{"compound": "NbS2", "space_group": "P6_3mc, no. 186", "method": "PBEsol+DMFT", "largest paramagnetic-state d-shell local moment at long times [Bohr magnetons]": 0.159, "max. instantaneous d moment [Bohr magnetons]": 1.677, "quasiparticle mass renormalisation": 1.120}
{"compound": "Pt2Al", "space_group": "I4/mmm, no. 139", "expt.": "Pt2Al (Pmma): formation enthalpy -264 kJ/mol (quoted from the de Boer 1988 and Pretorius 1991 compilations)", "method": "PET-OMat-S (machine-learned potential)", "formation energy from the elements [eV/atom]": -0.83}
{"compound": "Sr2Pt6BC", "space_group": "P4mm, no. 99", "system": "1 + 1 superlattice", "method": "PBEsol+SOC", "density of states N(E) averaged over approximately EF ± 0.4 eV [states/eV per atom]": 0.306}
{"compound": "TiSnSe2S2", "space_group": "Cm", "system": "1 + 1 superlattice", "method": "r2SCAN+D3(BJ)", "cell volume per atom [Å^3/atom]": 23.0}
{"compound": "WIrCo2", "space_group": "Amm2, no. 38", "method": "r2SCAN", "density of states N(E) averaged over approximately EF ± 0.4 eV [states/eV per atom]": 0.561, "spin polarisation in the vicinity of the Fermi level [%]": -1.99, "maximum spin magnetic moment on a single atom [Bohr magnetons]": 1.237}
{"compound": "SrLiIn2Sn", "space_group": "I4mm, no. 107", "method": "HSE06", "cell volume per atom [Å^3/atom]": 26.8}
{"compound": "BaSrMgZnSi2", "space_group": "Pmm2, no. 25", "system": "1 + 1 superlattice", "method": "r2SCAN+rVV10", "reflectivity at 589 nm [%]": 50.97, "imaginary part of the refractive index at 589 nm": 2.470, "RI at 193 nm": 0.748, "imaginary part of the refractive index at 193 nm": 1.815}
{"compound": "CrIr3", "space_group": "Pm-3m", "method": "HSE06", "density of states N(E) averaged over approximately EF ± 0.4 eV [states/eV per atom]": 0.497, "spin polarisation in the vicinity of the Fermi level [%]": 33.86, "maximum spin magnetic moment on a single atom [Bohr magnetons]": 2.914}
{"compound": "Mo2C", "space_group": "P-3m1, no. 164", "expt.": "Mo2C (phase not stated): formation enthalpy -10.9 kcal/mol (298 K)", "method": "r2SCAN", "formation energy from the elements [eV/atom]": -0.11}
{"compound": "V2CoIrNi2Si6", "space_group": "Pm, no. 6", "system": "1 + 1 superlattice", "method": "MACE-MPA-0 (machine-learned potential)", "modulus of rigidity (Hill average) [GPa]": 51.83, "aggregate Young's modulus Y (VRH) [GPa]": 139.7, "polycrystalline Poisson's ratio ν (Hill average)": 0.348, "longitudinal sound velocity vl (polycrystalline) [km/s]": 5.956, "transverse elastic wave velocity in the polycrystal [km/s]": 2.878, "elastic-constant Debye temperature TD [K]": 398.4}
{"compound": "LiCo2Si", "space_group": "Fm-3m, no. 225", "method": "HSE06", "B0 [GPa]": 197}
{"compound": "ScCoC2", "space_group": "Amm2, no. 38", "method": "MACE-MPA-0 (machine-learned potential)", "formation energy from the elements [eV/atom]": -0.38}
{"compound": "Zn2HfSnO6", "space_group": "R3, no. 146", "system": "2 + 2 superlattice", "method": "PBEsol", "me* [m_e]": 0.29}
{"compound": "V2Rh", "space_group": "C2/m, no. 12", "method": "r2SCAN", "average distance from V to its 8 nearest neighbors [angstrom]": 2.578}
{"compound": "Cs2NiRhS4", "space_group": "P2/m", "system": "3 + 3 superlattice", "method": "HISS", "magnetization M [Bohr magnetons per atom]": 0.12}
{"compound": "Ti3Nb3Si2", "space_group": "Pmm2", "system": "1 + 1 superlattice", "method": "MS-PBEl", "formation energy from the elements [eV/atom]": -0.31}
{"compound": "WIr5", "space_group": "Cmmm, no. 65", "method": "r2SCAN", "remark": "doubtful: it includes the strain energy of another functional's geometry", "formation energy from the elements [eV/atom]": -0.23}
{"compound": "GdGa2", "space_group": "P6/mmm, no. 191", "method": "r2SCAN", "density of states N(E) averaged over approximately EF ± 0.4 eV [states/eV per atom]": 0.369, "spin polarisation in the vicinity of the Fermi level [%]": -7.88, "maximum spin magnetic moment on a single atom [Bohr magnetons]": 6.873}
{"compound": "YSiGe", "space_group": "P6/mmm, no. 191", "system": "1 + 1 superlattice", "method": "r2SCAN+D3(BJ)+SOC", "density of states N(E) averaged over approximately EF ± 0.4 eV [states/eV per atom]": 0.454}
{"compound": "V4Cr", "space_group": "R-3m, no. 166", "method": "r2SCAN", "calculated electronic band gap [eV]": 0.00}
{"compound": "BaZrAs2", "space_group": "P63/mmc", "method": "r2SCAN", "density of states N(E) averaged over approximately EF ± 0.4 eV [states/eV per atom]": 0.174}
{"compound": "HfTiCr4", "space_group": "F-43m, no. 216", "system": "1 + 1 superlattice", "method": "PET-OMat-S (machine-learned potential)", "modulus of rigidity (Hill average) [GPa]": 58.18, "aggregate Young's modulus Y (VRH) [GPa]": 158.7, "highest Γ-point phonon frequency of the simulation cell [cm-1]": 375.3, "polycrystalline Poisson's ratio ν (Hill average)": 0.364, "longitudinal sound velocity vl (polycrystalline) [km/s]": 5.658, "transverse elastic wave velocity in the polycrystal [km/s]": 2.616}
{"compound": "MgTiO3", "space_group": "Cmcm, no. 63", "expt.": "MgTiO3 (geikielite (hexagonal), R-3): refractive index 2.19 (mean index)", "method": "HSE06+BSE", "binding energy of the lowest Q = 0 exciton [eV]": 0.554, "index of refraction n at a wavelength of 589 nm accounting for electron-hole attraction": 2.385}
{"compound": "WNi4", "space_group": "Immm, no. 71", "expt.": "WNi4 (alloy, Fm-3m): Young's modulus 253 GPa (film, nanoindentation)", "method": "MACE-MPA-0 (machine-learned potential)", "modulus of rigidity (Hill average) [GPa]": 87.86, "aggregate Young's modulus Y (VRH) [GPa]": 231.8, "highest Γ-point phonon frequency of the simulation cell [cm-1]": 219.7, "polycrystalline Poisson's ratio ν (Hill average)": 0.319, "longitudinal sound velocity vl (polycrystalline) [km/s]": 5.320, "transverse elastic wave velocity in the polycrystal [km/s]": 2.741}
{"compound": "Zr2Mn2Co2SnPb", "space_group": "Pmn2_1, no. 31", "system": "2 + 2 superlattice", "method": "PBEsol", "remark": "doubtful: the cells may be in different spin or electronic states, so their differences needn't come from the stated change", "formation energy from the elements [eV/atom]": -0.06}
{"compound": "Cs3Rb3TeSe5", "space_group": "P31m, no. 157", "system": "1 + 1 superlattice", "method": "LDA", "formation energy from the elements [eV/atom]": -0.93}
{"compound": "ZrTiAl6", "space_group": "P4/nmm", "system": "2 + 2 superlattice", "method": "r2SCAN", "calculated density [g/cm³]": 3.815, "average distance from each atom to its closest neighbor [angstrom]": 2.777, "cell parameter a [angstrom]": 3.937, "lattice parameter c [angstrom]": 16.91, "average distance from Zr to its 12 nearest neighbors [angstrom]": 2.885, "average distance from Ti to its 12 nearest neighbors [angstrom]": 2.824}
{"compound": "Zr4IrCu", "space_group": "P4/mmm, no. 123", "method": "HISS", "calculated electronic band gap [eV]": 0.00}
{"compound": "3R-TaS2", "method": "LDA", "density of states N(E) averaged over approximately EF ± 0.4 eV [states/eV per atom]": 0.638}
{"compound": "LiBS2", "space_group": "I-42d", "method": "MACE-MPA-0 (machine-learned potential)", "modulus of rigidity (Hill average) [GPa]": 39.09, "aggregate Young's modulus Y (VRH) [GPa]": 100.8, "stiffness matrix element C11 [GPa]": 140.9, "stiffness matrix element C12 [GPa]": 44.38, "stiffness matrix element C13 [GPa]": 63.54, "stiffness matrix element C33 [GPa]": 97.51}
{"compound": "Ba2GaNbO6", "space_group": "Fm-3m", "method": "N12", "calculated electronic band gap [eV]": 3.37}
{"compound": "U2CuNiP4", "space_group": "P-4m2, no. 115", "system": "1 + 1 superlattice", "method": "r2SCAN", "density of states N(E) averaged over approximately EF ± 0.4 eV [states/eV per atom]": 0.776, "spin polarisation in the vicinity of the Fermi level [%]": 63.27, "maximum spin magnetic moment on a single atom [Bohr magnetons]": 1.983}